| Crystal | Symmetry | System | Theory | Remark | Result | expt. |
|---|---|---|---|---|---|---|
| MgZnAlO2(BO3) | Pmc21 | - | TASK | - | calculated excess of the least direct gap over the band gap in TASK 0.16 eV | - |
| KLiMg11O10F4 | P-3m1 | (0001) surface plane | DFT (r2SCAN) | - | ionization potential 1.85 eV | - |
| Mn2GaCrS4 | P21/m | - | DFT (r2SCAN) | the magnetic order is undecided | net magnetic moment 0.00 μB per atom | - |
| Eu2Pd3Ag14 | R-3m | - | DFT (r2SCAN) | - | shear modulus 30 GPa; Young's modulus 80 GPa | - |
| Zn3W3O8 | P213 | - | DFT (r2SCAN) | - | net magnetic moment 0.00 μB per atom | - |
| MgZn2Be3Te6 | Pna21 | - | r2SCAN+rVV10 | - | shear modulus 28 GPa; Young's modulus 72 GPa | - |
| Cs3SbO4 | Pmmn | - | hybrid DFT (HSE06) | - | calculated band gap 4.53 eV | - |
| NaLaTi2O6 | Cmcm | - | DFT (r2SCAN) | - | shear modulus 111 GPa; Young's modulus 278 GPa | - |
| CdZnO2 | Pmc21 | - | hybrid DFT (HSE06) | - | calculated band gap 1.59 eV | - |
| TaNbO4 | P21 | (210) surface plane | DFT (r2SCAN) | may be polar | surface energy 1.31 J/m² | - |
| Ca3CdZnAs2S2 | P2/m | - | r2SCAN+rVV10 | - | net magnetic moment 0.00 μB per atom | - |
| SrNd2Co2ThO8 | P4/mmm | - | hybrid DFT (HSE06) | 4f moments left out | largest atomic moment 2.50 μB; magnetisation 0.00 T; lead of parallel spins over the best other order -99 meV per magnetic atom | - |
| trigonal Ti2C | R-3m | (10-14) surface plane | DFT (r2SCAN) | - | work function 3.85 eV | - |
| Ag15InSn7TcSe8S16 | P1 | - | DFT (r2SCAN) | - | largest atomic moment 3.17 μB; magnetisation 0.00 T; lead of parallel spins over the best other order -3 meV per magnetic atom | - |
| Ba3V4O13 | C2/c | (11-1) surface plane | DFT (r2SCAN) | - | surface energy 0.50 J/m² | - |
| VIr2N | R3m | - | DFT (r2SCAN) | - | density 16.25 g/cm³; energy above competing phases 69 meV/atom; cohesive energy 6.54 eV/atom; states at Fermi level 0.58 per eV per atom | - |
| TlOCN | Ima2 | - | DFT (r2SCAN) | - | volume 17.7 Å³ per atom | - |
| BaTiO3 | Amm2 | (010) surface plane | the study of adsorption in HSE06+D4 (starting from r2SCAN's structures) | - | adsorption energy of H by HSE06+D4 0.07 eV | - |
| Sc2Te | Pnma | - | DFT (r2SCAN) | - | surface energy of the lowest termination of the easiest face 0.51 J/m²; work function of the lowest termination of the easiest face 4.33 eV | - |
| KNa3Pt4As4S8 | P1 | - | r2SCAN+rVV10 | - | density 5.43 g/cm³; energy above competing phases 12 meV/atom; cohesive energy 4.03 eV/atom | - |
| Ba16TiOsW6O40 | Cm | - | hybrid DFT (HSE06) | - | net magnetic moment 0.00 μB per atom | - |
| Rh2TiSn | Fm-3m | (110) surface plane | DFT (r2SCAN) | - | work function 4.33 eV | - |
| Pt2NiGa | Fmmm | (111) surface plane | RPA, on RPBE's structures | - | adsorption energy of H in the RPA -0.46 eV | - |
| Au4HgSb12 | Im-3 | - | DFT (r2SCAN) | - | volume 27.7 Å³ per atom | - |
| CaPbS2 | P4/mmm | - | r2SCAN+rVV10 | - | density 5.22 g/cm³; energy above competing phases 21 meV/atom; cohesive energy 4.42 eV/atom | - |
| InSn2Se2Br | P21/m | - | r2SCAN+rVV10 | - | shear modulus 15 GPa; Young's modulus 39 GPa | - |
| antifluorite Mg2Ge | Fm-3m | - | SCAN | - | formation energy -0.32 eV per atom | formation enthalpy -115.2 kJ/mol (cubic, 298 K) |
| DyRuB2 | Pnma | - | DFT (r2SCAN) | - | shear modulus 116 GPa; Young's modulus 290 GPa | - |
| Cd6(SH)S5Cl | Pmc21 | - | HSE06+D3 | - | calculated band gap 2.36 eV | - |
| CdSb2O6 | P-31m | - | hybrid DFT (HSE06) | - | calculated least direct gap 3.85 eV; calculated band gap with spin-orbit coupling 3.53 eV | optical gap 3.48 eV (at an unstated temperature, from a diffuse-reflectance Tauc plot, on a powder) |
| Ti8IrPt7Ge8 | Pm | - | DFT (r2SCAN) | - | volume 15.5 Å³ per atom | - |
| Hg2Mo3I7Br | P-1 | - | r2SCAN+rVV10 | - | shear modulus 7 GPa; Young's modulus 18 GPa | - |